First-principles data

At the DFT-LDA level, ordered Cd₀.₄Mg₀.₆S₀.₆Se₀.₄ (R3m) shows a hole mass (harmonic mean over directions) of 0.374 m_e, a shear modulus (Hill average) of 15.52 GPa, a Young's modulus (Hill average) of 42.82 GPa, an elastic constant C11 of 83.79 GPa and an elastic constant C12 of 52.57 GPa. According to MS1, InBN₂ (I-42d) has a hole mass (harmonic mean over directions) of 0.897 m_e. At the HSE level, AlB2-type TiB2 (P6/mmm) shows a density of states within about 0.4 eV of the Fermi level of 0.112 states/eV per atom. At the LDA (VWN) level, Ir₂Ni (Immm) shows a calculated band gap of 0.00 eV. According to PET-MAD-S 1.6 (machine-learned potential), ordered In₀.₄Ga₀.₆P₀.₄As₀.₆ (Imm2) (-1% biaxial strain in the (001) plane) has a lowest optical phonon at the zone centre (negative if imaginary) of 50.54 cm⁻¹. At the r²SCAN level, Ni₃In₂Ag (P6/mmm) shows a volume of 16.7 Å³/atom. According to GGA-PBEsol, ordered BaPdTe₀.₇₅Se₀.₂₅ (Imm2) has a density of states within about 0.4 eV of the Fermi level of 0.175 states/eV per atom, a highest zone-centre vibration of the computed cell of 174.4 cm⁻¹ and an energy of mixing from BaPdTe and BaPdSe in the P63/mmc structure of 7.210 meV/atom. At the WC level, LiCu2PSe4 (I-42m) shows a volume of 21.0 Å³/atom. According to HSEsol, NaLiCdO₂ (C2/m) (+0.75% biaxial strain in the (001) plane) has a volume of 12.7 Å³/atom. According to PET-OMat-S (machine-learned potential), PtGaGe (F-43m) has a shear modulus (Hill average) of 20.65 GPa, a Young's modulus (Hill average) of 58.32 GPa, an elastic constant C11 of 132.9 GPa, an elastic constant C12 of 99.26 GPa, an elastic constant C44 of 23.66 GPa and a Poisson's ratio (Hill average) of 0.412. According to r²SCAN, monoclinic disilver carbonate (at 5 GPa) has a lattice constant a of 3.028 Å, a lattice constant b of 9.511 Å, a lattice constant c of 4.810 Å, a density of 6.611 g/cm³, a mean distance to the nearest neighbour of 1.599 Å and a shortest distance from C to its first shell of neighbours of 1.278 Å. In experiments on Ag2CO3 (P21/m), a = 4.852, b = 9.553, c = 3.255 Å (diffraction structure refinement, on the paper's own axes). In experiments on Ag2CO3 (P21/m) at ambient pressure, the density is 6.077 g/cm³ (given as specific gravity). At the DFT-LDA level, Sc₃WO (Pm-3m) shows a volume of 15.6 Å³/atom.